Calculated properties

compound & space group & case & method & remark & result & measured \\
\hline
CsBiO3 & Pm-3m & - & DFT (PBEsol) & - & a 4.342 Å; density ρ 7.908 g cm⁻³; average nearest-neighbour interatomic distance 2.351 Å & - \\
SbGaSe$_2$Te & R3m, no. 160 & - & r2SCAN+D3(BJ) & - & a 3.989 Å; unit-cell edge length c 28.71 Å; density ρ 6.007 g cm⁻³; average nearest-neighbour interatomic distance 2.753 Å & - \\
Al4B3P7 & Cm & +1% biaxial strain in the (001) plane & DFT (PBE) & - & a 16.07 Å; unit-cell parameter b 3.588 Å; unit-cell edge length c 8.840 Å; density ρ 2.524 g cm⁻³; average nearest-neighbour interatomic distance 2.122 Å; shortest Al–neighbor distance in the first coordination shell 2.305 Å & - \\
platinum manganese & P4/mmm, no. 123 & - & DFT (PBEsol) & doubtful: the run may have ended in a false, metastable or unconverged electronic or spin state & a 2.743 Å; unit-cell edge length c 3.692 Å; density ρ 14.94 g cm⁻³; average nearest-neighbour interatomic distance 2.678 Å; shortest Mn–neighbor distance in the first coordination shell 2.678 Å; longest center-to-vertex distance in the Mn coordination polyhedron 2.743 Å & a = 2.83, c = 3.66 Å (diffraction) \\
ordered Sn$_{0.875}$Si$_{0.125}$ & P$\bar{4}$3m, no. 215 & - & DFT (PBE) & - & a 6.492 Å; density ρ 5.215 g cm⁻³; average nearest-neighbour interatomic distance 2.749 Å & - \\
Nb$_3$Sb & Pm$\bar{3}$n, no. 223 & -1% isotropic strain within the (111) plane & DFT (r2SCAN) & - & a 5.263 Å; density ρ 9.127 g cm⁻³; average nearest-neighbour interatomic distance 2.707 Å; shortest Nb–neighbor distance in the first coordination shell 2.631 Å; longest center-to-vertex distance in the Nb coordination polyhedron 3.264 Å; relative change in the (111) interplanar spacing 0.966 % & unstrained Nb3Sb (β-W, Pm-3n): a = 5.263 Å, density 9.126 g/cm³ \\
NbTi$_3$Si$_4$ & Pmmm, no. 47 & +1.2% isotropic strain within the (001) plane & DFT (PBEsol) & - & a 3.591 Å; unit-cell parameter b 4.365 Å; unit-cell edge length c 7.476 Å; density ρ 4.942 g cm⁻³; average nearest-neighbour interatomic distance 2.583 Å; shortest Si–neighbor distance in the first coordination shell 2.564 Å & - \\
ZrTa2N3 & C2/m & - & DFT (PBE) & - & a 13.79 Å; unit-cell parameter b 3.168 Å; unit-cell edge length c 6.316 Å; density ρ 12.24 g cm⁻³; average nearest-neighbour interatomic distance 2.201 Å; conventional-cell β 103.2 ° & - \\
In$_3$NP$_2$ & Pm, no. 6 & -0.8% isotropic strain within the (001) plane & DFT (r2SCAN) & - & a 6.804 Å; unit-cell parameter b 3.926 Å; unit-cell edge length c 9.721 Å; density ρ 5.377 g cm⁻³; average nearest-neighbour interatomic distance 2.322 Å; shortest In–neighbor distance in the first coordination shell 2.185 Å & - \\
manganese phosphorus trisulfide & C2/m, no. 12 & +1.6% isotropic strain within the (001) plane & rev-vdW-DF2 & - & a 6.089 Å; unit-cell parameter b 10.56 Å; unit-cell edge length c 6.661 Å; density ρ 2.959 g cm⁻³; average nearest-neighbour interatomic distance 2.160 Å; shortest P–neighbor distance in the first coordination shell 2.052 Å & MnPS3 (C2/m): a = 6.08 Å (on the paper's own axes) \\
CdZn$_2$Te$_3$ & I$\bar{4}$m2, no. 119 & - & DFT (PBEsol) & - & a 4.386 Å; unit-cell edge length c 18.68 Å; density ρ 5.784 g cm⁻³; average nearest-neighbour interatomic distance 2.665 Å; shortest Zn–neighbor distance in the first coordination shell 2.639 Å; longest center-to-vertex distance in the Zn coordination polyhedron 2.645 Å & - \\
Sc3FeC4 & Immm & - & DFT (PBEsol) & - & a 3.357 Å; unit-cell parameter b 4.311 Å; unit-cell edge length c 11.96 Å; density ρ 4.580 g cm⁻³; average nearest-neighbour interatomic distance 1.859 Å & a = 3.369, b = 4.382, c = 12.096 Å (293 K, X-ray diffraction, on the paper's own axes) \\
NbVMoO$_8$ & Cm, no. 8 & ε_[001] = +1%, uniaxial & DFT (r2SCAN) & - & a 19.97 Å; unit-cell parameter b 3.725 Å; unit-cell edge length c 4.002 Å; density ρ 4.104 g cm⁻³; average nearest-neighbour interatomic distance 1.777 Å; shortest V–neighbor distance in the first coordination shell 1.606 Å & - \\
Y$_3$AlN$_4$ & P$\bar{4}$3m, no. 215 & - & DFT (PBE) & - & a 5.059 Å; density ρ 4.484 g cm⁻³; average nearest-neighbour interatomic distance 2.094 Å & - \\
TiSi$_3$O$_8$ & Cmmm, no. 65 & - & DFT (PBEsol) & - & a 6.026 Å; unit-cell parameter b 6.121 Å; unit-cell edge length c 5.519 Å; density ρ 4.243 g cm⁻³; average nearest-neighbour interatomic distance 1.794 Å & - \\
ordered Hg$_{0.5}$Zn$_{0.5}$Se$_{0.25}$S$_{0.25}$Te$_{0.5}$ & P3m1, no. 156 & ε_[0001] = +1.5%, uniaxial & DFT (PBEsol) & - & a 4.250 Å; unit-cell edge length c 14.16 Å; density ρ 6.735 g cm⁻³; average nearest-neighbour interatomic distance 2.508 Å; shortest Se–neighbor distance in the first coordination shell 2.448 Å; longest center-to-vertex distance in the Se coordination polyhedron 2.665 Å & - \\
ordered Mg$_{0.375}$Zn$_{0.625}$O & Cm, no. 8 & ε_[100] = -1.5%, uniaxial & DFT (PBEsol) & - & a 21.09 Å; unit-cell parameter b 3.278 Å; unit-cell edge length c 5.653 Å; density ρ 4.643 g cm⁻³; average nearest-neighbour interatomic distance 1.969 Å; shortest O–neighbor distance in the first coordination shell 1.960 Å & - \\
ordered In$_{0.2}$Ga$_{0.8}$As & I$\bar{4}$, no. 82 & - & DFT (r2SCAN) & - & a 9.092 Å; unit-cell edge length c 5.757 Å; density ρ 5.361 g cm⁻³; average nearest-neighbour interatomic distance 2.472 Å & - \\
W$_2$MoCrC$_4$ & Pmm2, no. 25 & -0.5% isotropic strain within the (001) plane & DFT (PBEsol) & - & a 2.847 Å; unit-cell parameter b 5.522 Å; unit-cell edge length c 4.946 Å; density ρ 12.04 g cm⁻³; average nearest-neighbour interatomic distance 2.124 Å; shortest Cr–neighbor distance in the first coordination shell 2.101 Å & - \\
Li$_2$AgSn & F$\bar{4}$3m, no. 216 & under 20 GPa pressure & DFT (PBEsol) & - & a 6.037 Å; density ρ 7.258 g cm⁻³; average nearest-neighbour interatomic distance 2.614 Å; shortest Ag–neighbor distance in the first coordination shell 2.614 Å; longest center-to-vertex distance in the Ag coordination polyhedron 2.614 Å; volume change -19.49 % & Li2AgSn (F-43m) at ambient pressure: a = 6.552 Å (Li2EX series) \\
Ga$_3$P$_2$As & Cm, no. 8 & Imm2 ordering & DFT (PBEsol) & - & a 6.747 Å; unit-cell parameter b 11.68 Å; unit-cell edge length c 3.894 Å; density ρ 4.584 g cm⁻³; average nearest-neighbour interatomic distance 2.367 Å & - \\
rammelsbergite (nickel diarsenide) & - & - & DFT (r2SCAN) & - & a 4.749 Å; unit-cell parameter b 5.769 Å; unit-cell edge length c 3.557 Å; density ρ 7.106 g cm⁻³; average nearest-neighbour interatomic distance 2.347 Å; shortest As–neighbor distance in the first coordination shell 2.347 Å & a = 4.758, b = 5.795, c = 3.545 Å (powder, on the paper's own axes), density 7.088 g/cm³ (rammelsbergite, 299 K, X-ray cell volume) \\
W$_2$Co$_2$CS & Pmn2$_1$, no. 31 & ε_[010] = +2%, uniaxial & DFT (PBE) & - & a 3.846 Å; unit-cell parameter b 5.344 Å; unit-cell edge length c 6.684 Å; density ρ 12.80 g cm⁻³; average nearest-neighbour interatomic distance 2.052 Å; shortest Co–neighbor distance in the first coordination shell 1.938 Å & - \\
TiMoSi$_2$ & Pmc2$_1$, no. 26 & +0.75% isotropic strain within the (100) plane & DFT (PBE) & - & a 3.870 Å; unit-cell parameter b 4.915 Å; unit-cell edge length c 6.151 Å; density ρ 5.676 g cm⁻³; average nearest-neighbour interatomic distance 2.502 Å; shortest Ti–neighbor distance in the first coordination shell 2.544 Å & - \\